Simulation summary

Task: estimate the r2SCAN meta-GGA result for CuGaHfTiO6 (space group R3).
Answer: mean atomic volume 10.7 Å³/atom

Task: estimate the CHGNet 0.3.0 (machine-learned potential) result for Sr2HfSnO6 (space group P4/mmm) (at a pressure of 4.5 GPa).
Answer: mean atomic volume 13.7 Å³/atom

Q: What does DFT (PBE) give for Ge3Si3N8 (space group Cc) (at a pressure of 5 GPa)?
A: The mean atomic volume is 11.4 Å³/atom.

Task: estimate the DFT (PBE) result for rock-salt zirconium mononitride (space group Fm-3m) ((001)-plane biaxial strain: -3%).
Answer: mean atomic volume 11.6 Å³/atom
Experimentally, unstrained ZrN (Fm-3m) has a volume of 11.99 Å³/atom (diffraction).

Task: estimate the optB88-vdW result for paratellurite (tellurium dioxide).
Answer: mean atomic volume 15.3 Å³/atom
Measurements on it find a volume of 14.70 Å³/atom (diffraction).

Task: estimate the r²SCAN+rVV10 result for WMo3Te8 (space group Imm2) (at 1.5 GPa).
Answer: mean atomic volume 24.9 Å³/atom

Q: What does DFT (PBEsol) give for In2Ga3AlN6 (space group P3m1)?
A: The mean atomic volume is 12.5 Å³/atom.

Task: estimate the PET-OMat-S (machine-learned potential) result for Li8PtO6 (space group R-3) (at a pressure of 2.5 GPa).
Answer: mean atomic volume 8.5 Å³/atom

Q: What does DFT (PBE) give for Al6NP3Sb2 (space group P3m1) (at a pressure of 6 GPa)?
A: The mean atomic volume is 20.2 Å³/atom.

Task: estimate the revPBE result for Zr2PbSiO8 (space group I-4m2).
Answer: mean atomic volume 13.1 Å³/atom

Task: estimate the DFT (PBEsol) result for rutile hafnia.
Answer: mean atomic volume 12.4 Å³/atom
Experimentally, HfO2 (P21/c) has a volume of 11.53 Å³/atom (diffraction).

Task: estimate the DFT (PBEsol) result for Cs6AuCuO2 (space group P-6m2) ((0001)-plane biaxial strain: +1%).
Answer: mean atomic volume 36.7 Å³/atom

Task: estimate the DFT (PBEsol) result for FeCoCu (space group P3m1).
Answer: mean atomic volume 10.8 Å³/atom

Task: estimate the DFT (PBEsol) result for HfSnO4 (space group Cmmm).
Answer: mean atomic volume 12.3 Å³/atom

Task: estimate the GFN1-xTB (tight binding) result for In6PNAs4 (space group Pmm2).
Answer: mean atomic volume 25.3 Å³/atom

Q: What does MACE-MPA-0 (machine-learned potential) give for BaSrPb2O6 (space group P4mm)?
A: The mean atomic volume is 16.2 Å³/atom.